Computed values

crystal, symmetry, system, functional, remark, result, experiment
clean Si(001)-2×1, -, "reaction Ge2H6(g) → Ge2H5* + H* (dissociative adsorption; Ge2H5 goes to the Ge atom and H to the Si atom) at the two atoms of one dimer (bare Si and bare Ge), 2.36 nm² cell", rev-vdW-DF2//r²SCAN+rVV10, not checked against measurements, "adsorption energy prior to reaction, negative for binding -0.72 eV; energy change on going from the separated reactants to the product -2.19 eV", -
neutral Ba atom interacting with a neutral Lu atom in vacuum, -, lowest electronic state found, scalar-relativistic r²SCAN, -, energy of the next electron configuration found above the lowest at 0.5 Å separation 0.88 eV; energy of the next electron configuration found above the lowest at 0.6 Å separation 0.11 eV; energy of the next electron configuration found above the lowest at 0.8 Å separation 0.41 eV; energy of the next electron configuration found above the lowest at 0.9 Å separation 0.25 eV; energy of the next electron configuration found above the lowest at 1 Å separation 0.82 eV; energy of the next electron configuration found above the lowest at 1.1 Å separation 0.84 eV, -
rhombohedral ZnInGaO4, No. 160, "V_O, ordered model, (1 Ga + 3 Zn)-coordinated O site, charge +2, no free-carrier scattering, 1e20 defects/cm³", r²SCAN + T-matrix and Boltzmann transport, "this method missed its lab check on dopants that give free carriers; the defect's scattering is probably a little low; the real, disordered material conducts heat much less well; a lower structure may have been missed; this charge state may not be the stable one", in-plane (⊥ c) lattice thermal conductivity at 300 K 19.9 W m-1 K-1; lattice thermal conductivity along the c axis at 300 K 15.4 W m-1 K-1, -
Ta4N3, I4/mmm, "dissolved Al, an ordered alloy, rich limits set by the pure elements or spontaneous vacancies, ignoring other compounds", PBEsol on r²SCAN geometries, the same calculation in r2SCAN missed its lab check, "equilibrium activation energy Q for diffusion via Ta vacancies in the Ta-rich limit, measured from its lowest-energy site 4.67 eV; equilibrium activation energy for diffusion by the Ta vacancy mechanism, relative to its most stable site (N-rich limit) 3.67 eV", -
hexagonal VSi2, No. 180, "(10-11) facet, outer planes as cut: Si/VSi/V/VSi at depths of 0.0/0.5/1.1/1.7 Å", rev-vdW-DF2, not checked against measurements, work function 4.77 eV, VSi2 (P6422): work function = 4.63 eV (photoemission in ultrahigh vacuum)
gaseous GeH2(tBu), -, name: (tert-butyl)dihydridogermanium, ωB97M-V//ωB97X-D3(BJ), -, contribution of germanium 4p atomic orbitals to the molecular orbital that loses an electron on vertical ionization 73 %; contribution of carbon 2p atomic orbitals to the molecular orbital that loses an electron on vertical ionization 8 %; contribution of germanium 4s atomic orbitals to the molecular orbital that loses an electron on vertical ionization 8 %; contribution of hydrogen 1s atomic orbitals to the molecular orbital that loses an electron on vertical ionization 8 %; root-mean-square orbital radius r_rms of the electron removed by vertical ionization 1.8 Å, -
neutral Ru atom interacting with a neutral Ir atom in vacuum, -, "lowest electronic state found, relative to the separate atoms", scalar-relativistic CCSD(T), "not checked against measurements; lacks spin-orbit coupling, which matters here; less sure, as one determinant describes the pair poorly", pair potential V(r) at r = 2 Å -2.369 eV, -
pre-reaction complex for the gas-phase abstraction reaction AlF3 + SiCl3 → AlF2 + SiCl3F, -, doublet, ωB97X-D3(BJ), -, interatomic distance R(Al-F) for the bond cleaved during the reaction 1.68 Å; aluminum-fluorine bond order from Mayer analysis for the bond that the reaction breaks 0.96; r(Si–F) for the bond made in the reaction 2.62 Å; Mayer bond order of the Si–F bond formed in the reaction 0.10, -
interstitial H near the interface of amorphous Al2O3 on amorphous InGaZnO4, -, "4.5 Å into the amorphous InGaZnO4 from interface 1, bonded to 1 O at charge +1, bonded to 1 Ga at charge -1", HSE06 hybrid DFT, one site in one model; one charge is only metastable; the glass itself may hold the carrier; its depth differs with its charge; this method missed its lab check; includes rebonding, configuration coordinate displacement ΔQ for the +1/-1 transition 17.1 amu^½ Å, -
a-SiO2 slab with 4.1 surface OH per nm², -, "reaction O-H* + Si(NCO)4 → O-Si(NCO)3* + HNCO, 1.45 nm² cell", r²SCAN+rVV10, one patch of a glass that a learned potential made; the slab has a lower form, dTS(H–N) of the bond formed in the reaction 1.34 Å; dTS(Si–O) of the bond formed in the reaction 1.80 Å; dTS(H–O) of the bond formed in the reaction 1.03 Å; O-H interatomic distance at the TS geometry (shorter of two bonds broken in the reaction) 1.14 Å; oxygen–hydrogen distance in the transition state for the longer of the two such bonds broken in the reaction 1.48 Å; Si–N separation at the saddle point for the bond that breaks 1.82 Å, -
bare (111)-oriented iridium surface, -, "F atom (bonded to Ti, and to Ir of the surface; one of 2 alike) of intact adsorbed TiF4, coverage 0.98 per nm²", PBEsol ΔSCF on r²SCAN+rVV10 geometries, not checked against measurements, F 1s core-electron binding energy shift (ΔCEBE) relative to F bound to Ti in an isolated TiF4 molecule once the adsorbate-free substrate's work function is added -3.70 eV, -
corundum (Al2O3), -, "Au substituting for Al, charge -2, Au relaxed off the site, no free-carrier scattering, 1e20 defects/cm³, averaged over directions", r²SCAN + T-matrix and Boltzmann transport, this method missed its lab check on dopants that give free carriers; the defect's scattering is probably a little low, drop in κ_lat at T = 300 K 38 %; additional thermal resistivity at 300 K 16 m K/kW, -
monoclinic ZrO2, P21/c, "Sb on Zr's site, charge 0, spin 1/2, about C1 symmetry, nucleus: O with 3 Zr at 2.15 to 2.23 Å and 1 Sb at 2.30 Å, 2.3 Å from the atom with the most spin", r²SCAN on HSE06 geometries, this charge is never the stable one, ¹⁷O NQCC -2.16 MHz; net unpaired spin inside the atomic Voronoi polyhedron 0.127 electrons, -
reaction TiCpCl* → Ti(Cp)* + Cl* on Al-terminated γ-TiAl(110), -, -, r²SCAN+rVV10//rev-vdW-DF2, the same calculation in rev-vdW-DF2 missed its lab check; the energy of spin polarization is rev-vdW-DF2's; the slab's lower magnetic state isn't used, "intrinsic activation energy of the surface step, from the adsorbed reactant 0.56 eV", -
"initially bare bixbyite In2O3(111), after replacing 0.6 O per nm² by S", -, 1.78 nm² cell, r²SCAN+rVV10, -, total number of ruptured back bonds in the cell 0.0, -
ferroelectric LiNbO3, R3c, Sn on Nb's site, r²SCAN with HSE06 band edges + a polaron self-interaction correction, such peaks were too low in GaN; this method missed its lab check on levels, emission maximum assuming radiative electron capture by a center of charge 0 2.52 eV, -
decomposition of chemisorbed or physisorbed CHOH to surface-bound HCO and H on Al/Co-terminated CoAl(110), -, -, harmonic transition-state theory on r²SCAN+rVV10//rev-vdW-DF2, the same calculation in rev-vdW-DF2 missed its lab check on barriers; the slab's lower magnetic state isn't used, "log10 of the forward rate constant in s⁻¹ at 200 °C 8.3; log10 of the forward rate constant in s⁻¹ at 300 °C 9.3; log10 of the forward rate constant in s⁻¹ at 400 °C 10.0; 300 °C reverse rate constant per site at unit coverages, log10(k/s⁻¹) -3.4", -
amorphous Ga-Zn oxide (Ga:Zn = 1:2), -, "Zn atom (bonded to 4 O; 3.42 Å from the defect) at an O vacancy holding two H (charge +2; as one H on metal and a hydroxyl; the missing O was bonded to 2 Ga and 1 Zn; nearest metals Ga at 1.8 Å, Ga at 1.9 Å, Zn at 2.3 Å, Zn at 2.7 Å and Zn at 3.6 Å)", r2SCAN meta-GGA, "not checked against measurements; a learned potential made the glass; without the cell's charged background, about 0.2 eV higher per unit of positive charge; with the core hole its sign may differ", "Zn 1s binding energy shift without final-state effects, relative to the Zn average in the defect-free film 0.34 eV; Zn 1s binding energy shift in the initial-state approximation, relative to the same atom without the defect 0.07 eV", -
threefold-coordinated Si with a dangling bond and three Si neighbours near the interface of SiO2 with Si0.75Ge0.25(001) pseudomorphically strained to Si, -, "0.8 Å into the Si0.75Ge0.25 from interface 2, total charge +1, reaction: Si-H + H in a bond of the channel → bare Si + H2", r2SCAN meta-GGA, one path at one site in one model; the reactants have a lower arrangement; the same calculation in HSE06 missed its lab check, activation barrier in the forward direction 0.84 eV; reaction energy 0.50 eV, -
a-SrTiO3, -, "reaction Sr-O + H2O → Sr-OH + H-O of one molecule with one Sr-O bond, at one 2.65 Å bond picked as typical, with the attacked Sr bonded to 7 O, and the leaving O to 1 Ti and 3 Sr at angles of 101°, 116° and 125° to the bond, at the transition state", r²SCAN+rVV10, a learned potential made the glass; other bonds change too; a higher saddle may lie on the way, "Sr···O separation of the attacked centre and the leaving atom 4.24 Å; Sr(attacked)–O(molecule) distance 2.45 Å; O–H distance (O from the molecule, H the transferred atom) 1.22 Å; distance between the leaving O and the transferred H 1.17 Å", -
the aqueous cleavage of the Si-N bond of Si(NH2)2F-NHSiH3 (a cluster model of silicon nitride) by HF2⁻, -, "no further explicit waters, etchant at 1 mol/L, associative path", ωB97M-V/C-PCM//B3LYP-D4, "this method missed its lab check; probably overstates the barrier, as another protonated group would leave first; with so few waters the separated reactants lie too high, so the etchant seems too reactive; ωB97M-V's Si-N barriers are far below those from measured etch rates", "Gibbs free energy barrier at 25 °C (largest rise from the reactants or any preceding minimum, including off-path minima) 46.4 kJ/mol; decadic logarithm of the Eyring–Polanyi rate per bond in s⁻¹ at 25 °C with etchant at 1 mol dm⁻³ 4.7", -
cubic RuAl, No. 221, Al_Ru-V_Ru pair, DFT (PBEsol), not checked against measurements; uses lower magnetic states in which it wasn't relaxed, complex binding energy (positive means attraction) for Ru vacancy and Al on Ru's site 0.16 eV, -
rutile TiO2 with 1 N for O and 1 F for O in 16 formula units, -, "lowest arrangement found, stress-free, space group Fmm2", DD-PBE0 on r²SCAN+rVV10 geometries, not checked against measurements, calculated energy gap 2.87 eV, -
pseudomorphic Re film on the bare TiC(100) surface, -, -, r²SCAN+rVV10, -, biaxial misfit strain relative to bcc (100) at equal atomic volume (tensile positive) -0.8 %, -
gaseous CH2=CF, -, name: 1-fluorovinyl radical, CCSD(T)//ωB97X-D3(BJ), not checked against measurements, IP_vert 10.54 eV; EA_vert 0.76 eV; vertical detachment energy of the anion 2.14 eV, -
otherwise H-passivated Si(001)-2×1 surface, -, "reaction AsH2C(CH3)3(g) → AsHC(CH3)3* + H* (dissociative adsorption) at the two atoms of one dimer (bare Si and bare Si), 2.36 nm² cell", RPBE//r²SCAN+rVV10, r2SCAN+rVV10 missed its lab check on barriers, Ea (relative to the adsorbed state) 0.33 eV; transition-state energy relative to the separated reactants 0.02 eV; activation energy of the reverse reaction 1.64 eV, -
a-InGaZnO (In:Ga:Zn = 2:1:3), -, "O atom (neighbours Zn at 1.92 Å (which has 4 O), Ga at 1.97 Å (5 O), In at 2.06 Å (5 O); 2.42 Å from the defect) at an O vacancy holding one H (charge -1; as H on metal; the missing O was bonded to 2 In and 2 Zn; nearest metals Zn at 1.9 Å, In at 1.9 Å, Zn at 2.3 Å, In at 2.6 Å and Zn at 3.7 Å)", HSE06 ΔSCF on r²SCAN geometries, "not checked against measurements; a learned potential made the glass; it may ionize in a larger cell; metals trap two of the electrons, and in HSE06 such forms are almost never as stable as charge +1; without the cell's charged background, about 0.2 eV higher per unit of positive charge", O 1s core-level binding energy shift relative to the O average in the defect-free film -0.85 eV, -
a-InGaZnO (In:Ga:Zn = 1:3:2), -, "In atom (bonded to 5 O; 3.85 Å from the defect) at interstitial H (charge +1; as a hydroxyl; nearest metals Ga at 2.5 Å, Ga at 2.6 Å, In at 2.9 Å, In at 3.3 Å and Zn at 3.5 Å)", r2SCAN meta-GGA, "not checked against measurements; a learned potential made the glass; without the cell's charged background, about 0.2 eV higher per unit of positive charge; with the core hole its sign may differ", "In 1s binding energy shift without final-state effects, relative to the In average in the defect-free film 0.37 eV; In 1s binding energy shift in the initial-state approximation, relative to the same atom without the defect 0.05 eV", -
cubic Co, No. 225, "B diffusing interstitially, ferromagnetic, at the highest saddle for diffusion in three dimensions, B next to 6 Co", RPBE, -, d_min(B-Co) 1.79 Å; shortest distance from B to any Co site of the undistorted host lattice 1.26 Å; jump length of B 2.51 Å, -
"H-containing amorphous SiBCN (8 at.% H, simulated as Si28B24N54C8H10)", -, "reaction Si-N + H2 → Si-H + H-N of one molecule with one Si-N bond, at one 1.82 Å bond picked for a low transition state, with the attacked Si bonded to 4 N, and the leaving N to 1 B and 2 Si at angles of 78° and 136° to the bond", r²SCAN+rVV10, this method missed its lab check on reaction energies; the glass is a bond-switching model; other bonds change too; this glass's gap and easiest reactions may be those of defects; the molecule splits at another bond first, change in Gibbs free energy on reaction at 1 bar per gaseous species and 25 °C 1.01 eV; change in Gibbs free energy on reaction at 1 bar per gaseous species and 400 °C 1.55 eV; change in Gibbs free energy on reaction at 1 bar per gaseous species and 900 °C 2.30 eV, -
"ZrO2 (polar orthorhombic, No. 29) doped with La on 12.5% of cation sites and F on 6.25% of anion sites", -, "stress-free, one quasi-random Zr28La4O60F4 cell, single domain, axis 1 the long one and 3 along the polarization as counted from fluorite", HSE06 hybrid DFT, not checked against measurements, elastic modulus C11 264 GPa; elastic modulus C22 343 GPa; elastic modulus C33 354 GPa; elastic modulus C23 127 GPa; elastic modulus C13 86 GPa; elastic modulus C12 105 GPa, -
"free-standing HfO2 slab (parent phase: antipolar orthorhombic Pbca, orientation: (100), cation layers: 6)", -, "indexed on a 10.0 × 5.2 × 5.0 Å cell, with 2 HCl taken up on each face per 26 Å² cell", r²SCAN on r²SCAN+rVV10 geometries, not checked against measurements, "specific surface energy (mean of both faces, relative to the crystal and free HCl at 0 K) -0.17 J/m²; energy with respect to the bulk monoclinic (P21/c) phase and isolated HCl at 0 K -2.9 meV per cation; ΔE_bulk of the parent phase relative to the m-phase (P21/c) 44.1 meV per cation; energy of adsorption on the initially bare film, per HCl (negative when energetically favoured) -1.874 eV", -